Crystal & Space group & System & Theory & Remark & Volume per atom [Å3/atom] & measured \\
\hline
YNiAg & Pmma & - & TM & - & 19.4 & - \\
Mg$_8$SeTe$_7$ & No. 42 & -1.5% (100) biaxial strain & DFT (r2SCAN) & - & 32.1 & - \\
SrPtGe$_3$ & No. 107 & -1.5% (001) biaxial strain & DFT (r2SCAN) & - & 20.3 & - \\
Ag2CdGeSSe3 & Aem2 & - & hybrid DFT (HSE06) & - & 25.8 & - \\
Fe$_5$CoNi & No. 160 & - & PET-OMat-S (machine-learned potential) & - & 10.6 & - \\
Hf$_4$TeSe$_3$ & No. 5 & -1.6% (010) biaxial strain & SCAN+rVV10 & - & 19.6 & - \\
C$_{22}$H$_{24}$S$_2$ & No. 2 & - & rVV10 & - & 9.1 & volume = 9.79 Å³/atom (300 K, diffraction) \\
MnRh2Pt6 & C2/m & - & SevenNet-0 (machine-learned potential) & not the ground state & 15.0 & - \\